Simulation summary

## NaBiF6 (Fm-3m)
DFT (r2SCAN) results
remark: doubtful
V/N: 19.2 Å³/atom
experiment: NaBiF6 (R-3): volume = 16.36 Å³/atom (diffraction)

## rhombohedral BaHg (R-3m)
SevenNet-l3i5 (machine-learned potential) results
V/N: 37.6 Å³/atom

## monoclinic Zn<sub>3</sub>Cd<sub>2</sub>S<sub>3</sub>Se<sub>2</sub> (Cm)
PET-OMat-S (machine-learned potential) results
V/N: 23.8 Å³/atom

## 1T-TiSe<sub>2</sub>
PBE+D3(BJ) results
V/N: 20.5 Å³/atom
experiment: volume = 21.80 Å³/atom (diffraction)

## Mg (Cmcm)
MACE-MPA-0 (machine-learned potential) results
V/N: 22.8 Å³/atom
experiment: Mg (P63/mmc): volume = 23.24 Å³/atom (diffraction)

## monoclinic Bi<sub>2</sub>Sb<sub>2</sub>STe<sub>2</sub>Se<sub>3</sub> (Cm)
PBE+D3(BJ) results
V/N: 28.5 Å³/atom

## chalcopyrite CuGaSe2 (I-42d)
DFT-PBEsol results
V/N: 21.7 Å³/atom
experiment: volume = 21.76 Å³/atom (293 K, diffraction)

## Heusler TiAlCo<sub>2</sub>
RPBE results
remark: doubtful
V/N: 12.7 Å³/atom

## monoclinic Al<sub>3</sub>InN<sub>4</sub> (Cm)
DFT (r2SCAN) results
V/N: 11.6 Å³/atom

## hexagonal LiCu<sub>2</sub>Sn (P6<sub>3</sub>/mmc)
DFT-PBE results
V/N: 15.6 Å³/atom

## Al5P2As3 (R3m)
SevenNet-l3i5 (machine-learned potential) results
V/N: 22.3 Å³/atom

## tetragonal HfZrGe<sub>2</sub>O<sub>8</sub> (I-4m2)
DFT (LDA) results
V/N: 11.4 Å³/atom